According to r2SCAN shifted to the HSE06 gap, F8Lu2Ra (No. 12) has a refractive index n (λ → ∞) of 1.57, an ε_∞ of 2.47, an index of refraction n for 589 nm light of 1.58, a Δn (long-wavelength limit) of 0.012, an optical anisotropy Δn (589 nm) of 0.013 and an Abbe number of 110. At the r2SCAN shifted to the HSE06 gap level, As2KO8Ta (No. 12) shows a refractive index n (λ → ∞) of 1.74, an ε_∞ of 3.02, an index of refraction n for 589 nm light of 1.77, a Δn (long-wavelength limit) of 0.040, an optical anisotropy Δn (589 nm) of 0.040 and an Abbe number of 36. According to r2SCAN+U shifted to the HSE06 gap, KCeCoF6 (P-31c) has a refractive index n (λ → ∞) of 1.43, an ε_∞ of 2.04, an index of refraction n for 589 nm light of 1.44, a Δn (long-wavelength limit) of 0.038, an optical anisotropy Δn (589 nm) of 0.039 and an Abbe number of 85. According to r2SCAN shifted to the HSE06 gap, AlCa10O50Si10TaTi8 (No. 2) has a refractive index n (λ → ∞) of 1.91, an ε_∞ of 3.66, an index of refraction n for 589 nm light of 1.96, a Δn (long-wavelength limit) of 0.139, an optical anisotropy Δn (589 nm) of 0.160 and an Abbe number of 29. According to r2SCAN shifted to the HSE06 gap, F4Na2NpO2 (No. 12) has a refractive index n (λ → ∞) of 1.59, an ε_∞ of 2.54, an index of refraction n for 589 nm light of 1.61, a Δn (long-wavelength limit) of 0.225, an optical anisotropy Δn (589 nm) of 0.231 and an Abbe number of 52. At the r2SCAN+U shifted to the HSE06 gap level, O6Sc3Ti (No. 2) shows a refractive index n (λ → ∞) of 2.06, an ε_∞ of 4.23, an index of refraction n for 589 nm light of 2.13, a Δn (long-wavelength limit) of 0.021, an optical anisotropy Δn (589 nm) of 0.046 and a photon energy at which the direct absorption coefficient reaches 1 μm⁻¹ of 2.46 eV. According to r2SCAN+rVV10 shifted to the HSE06 gap, C12H22CaO14 (calcium D-gluconate) (No. 5) has a refractive index n (λ → ∞) of 1.59, an ε_∞ of 2.53, an index of refraction n for 589 nm light of 1.60, a Δn (long-wavelength limit) of 0.090, an optical anisotropy Δn (589 nm) of 0.095 and an Abbe number of 72. At the r2SCAN shifted to the HSE06 gap level, Ba2NdNbO6 (barium neodymium niobate) (No. 225) (remark: 4f levels left out) shows a refractive index n (λ → ∞) of 2.05, an ε_∞ of 4.22, an index of refraction n for 589 nm light of 2.10, an Abbe number of 30, a photon energy at which the direct absorption coefficient reaches 1 μm⁻¹ of 4.63 eV and a calculated E_onset − E_g of 0.18 eV. According to r2SCAN+rVV10 shifted to the HSE06 gap, Pb2Te6Tl3U (No. 12) has a refractive index n (λ → ∞) of 3.86, an ε_∞ of 14.9, an index of refraction n for 589 nm light of 4.06, a Δn (long-wavelength limit) of 0.148, an optical anisotropy Δn (589 nm) of 0.247 and a photon energy at which the direct absorption coefficient reaches 1 μm⁻¹ of 0.93 eV. At the r2SCAN shifted to the HSE06 gap level, calcium carbonate-IIIb shows a refractive index n (λ → ∞) of 1.64, an ε_∞ of 2.71, an index of refraction n for 589 nm light of 1.66, a Δn (long-wavelength limit) of 0.178, an optical anisotropy Δn (589 nm) of 0.186 and an Abbe number of 66. Experimentally, CaCO3 (R-3c) has an electronic permittivity of 2.17 (along c, infrared reflectance). Experimentally, CaCO3 (calcite) has a refractive index of 1.658 (at 589 nm, one index of a birefringent crystal). Experimentally, CaCO3 (calcite, R-3c) has a size of the birefringence of 0.17 (visible). At the r2SCAN shifted to the HSE06 gap + SOC level, SbTeBr (P3m1) shows a refractive index n (λ → ∞) of 3.46, an ε_∞ of 11.9, an index of refraction n for 589 nm light of 4.25, a Δn (long-wavelength limit) of 0.397, an optical anisotropy Δn (589 nm) of 0.833 and a photon energy at which the direct absorption coefficient reaches 1 μm⁻¹ of 1.16 eV. At the r2SCAN shifted to the HSE06 gap level, BiO3Zn (No. 146) shows a refractive index n (λ → ∞) of 2.43, an ε_∞ of 5.93, an index of refraction n for 589 nm light of 2.93, a Δn (long-wavelength limit) of 0.089, an optical anisotropy Δn (589 nm) of 0.268 and a photon energy at which the direct absorption coefficient reaches 1 μm⁻¹ of 2.25 eV. According to r2SCAN shifted to the HSE06 gap, IrK3O6Rb2 (No. 12) has a refractive index n (λ → ∞) of 2.43, an ε_∞ of 5.92, an index of refraction n for 589 nm light of 2.14, a Δn (long-wavelength limit) of 0.483, an optical anisotropy Δn (589 nm) of 0.834 and a photon energy at which the direct absorption coefficient reaches 1 μm⁻¹ of 1.37 eV. According to r2SCAN+rVV10 shifted to the HSE06 gap, C8H20N14Ni (No. 2) has a refractive index n (λ → ∞) of 1.79, an ε_∞ of 3.20, an index of refraction n for 589 nm light of 1.87, a Δn (long-wavelength limit) of 0.413, an optical anisotropy Δn (589 nm) of 0.490 and a photon energy at which the direct absorption coefficient reaches 1 μm⁻¹ of 2.38 eV. At the r2SCAN shifted to the HSE06 gap level, Bi2CaO6Pb (No. 146) shows a refractive index n (λ → ∞) of 2.27, an ε_∞ of 5.14, an index of refraction n for 589 nm light of 2.38, a Δn (long-wavelength limit) of 0.068, an optical anisotropy Δn (589 nm) of 0.091 and an Abbe number of 14. According to r2SCAN shifted to the HSE06 gap, LiNbO3 (Pnma) has a refractive index n (λ → ∞) of 2.29, an ε_∞ of 5.24, an index of refraction n for 589 nm light of 2.39, a Δn (long-wavelength limit) of 0.043, an optical anisotropy Δn (589 nm) of 0.054 and an Abbe number of 17. Experiment gives LiNbO3 (R3c) a refractive index of 2.2 (at 1060 nm, 298 K), an electronic permittivity of 4.5 (single crystal, at 1060 nm, square of refractive index at 1.06 um) and a size of the birefringence of 0.09 (single crystal, at 589 nm).